First-principles data

DFT (PBEsol) predicts that hexagonal Y7Pt3 in P63mc, #186 has an enthalpy of formation of -0.8 eV per atom.
DFT (r2SCAN) gives hexagonal LiNbO2 (lithium niobite) in P63/mmc, #194 an enthalpy of formation of -2.6 eV per atom.
r2SCAN+U predicts that cubic Sr2CoNbO6 in Fm-3m, #225 has an enthalpy of formation of -2.8 eV per atom.
r2SCAN+rVV10 gives rhombohedral NaGeBO4 in R3c, #161 an enthalpy of formation of -2.1 eV per atom.
DFT (r2SCAN) gives rhombohedral Na2PtP in R3m, #160 an enthalpy of formation of -0.5 eV per atom.
DFT (r2SCAN) predicts that tetragonal CsAuI3 in I4/mmm, #139 has an enthalpy of formation of -0.8 eV per atom.
DFT (r2SCAN) predicts that cubic Ti6IrPb in Pm-3, #200 has an enthalpy of formation of -0.3 eV per atom.
DFT (r2SCAN) gives rhombohedral RbAuZn2 in R-3m, #166 an enthalpy of formation of -0.2 eV per atom.
DFT (r2SCAN) gives monoclinic ZrGeO4 (zirconium germanate) in P2/c, #13 an enthalpy of formation of -2.7 eV per atom.
DFT (r2SCAN) gives Ba(OH)F in Pmn21 an enthalpy of formation of -2.7 eV per atom.
DFT (r2SCAN) predicts that hexagonal ZrPdAl in P-62m, #189 has an enthalpy of formation of -0.8 eV per atom.
In the lab, LiSn (ζ) shows a formation enthalpy of -70.2 kJ/mol, or -0.364 eV/atom. r2SCAN+rVV10 gives tetragonal LiSn in P4/mmm, #123 an enthalpy of formation of -0.3 eV per atom.
DFT (PBE) predicts that cubic Os2ZrAl in Fm-3m, #225 has an enthalpy of formation of -0.4 eV per atom.
DFT (r2SCAN) predicts that orthorhombic AgC4N3 (silver tricyanomethanide) in Fdd2, #43 has an enthalpy of formation of 0.5 eV per atom.
DFT (r2SCAN) gives tetragonal Ca2Al7Si in P4mm, #99 an enthalpy of formation of -0.2 eV per atom.
DFT (PBEsol) predicts that KCu8Se2 in Cmmm has an enthalpy of formation of -0.2 eV per atom.
DFT (r2SCAN) predicts that LiMg2Tl in Fm-3m has an enthalpy of formation of -0.1 eV per atom.
In experiments on Cu2GeS3 (Cc), the formation enthalpy is -213.7 kJ/mol, or -0.3691 eV/atom (298 K, EMF with Cu4RbCl3I2 solid electrolyte). hybrid DFT (HSE06) predicts that orthorhombic Cu2GeS3 (copper germanium sulfide) in Imm2, #44 has an enthalpy of formation of -0.4 eV per atom.
DFT (r2SCAN) gives rhombohedral VBe4C3 in R-3m, #166 an enthalpy of formation of -0.3 eV per atom.
DFT (r2SCAN) predicts that rhombohedral TlTmO2 in R-3m, #166 has an enthalpy of formation of -2.6 eV per atom.
DFT (r2SCAN) predicts that ZrTa2Tc2Ru in Cmmm has an enthalpy of formation of -0.6 eV per atom.
vdW-DF3-opt2 gives rhombohedral GeAsTe in R-3m, #166 an enthalpy of formation of 0.0 eV per atom.
r2SCAN+rVV10 predicts that rhombohedral ScTi2B2O2 in R-3m, #166 has an enthalpy of formation of -2.1 eV per atom.
DFT (r2SCAN) gives orthorhombic BaSr2SiO in Imma, #74 an enthalpy of formation of -1.4 eV per atom.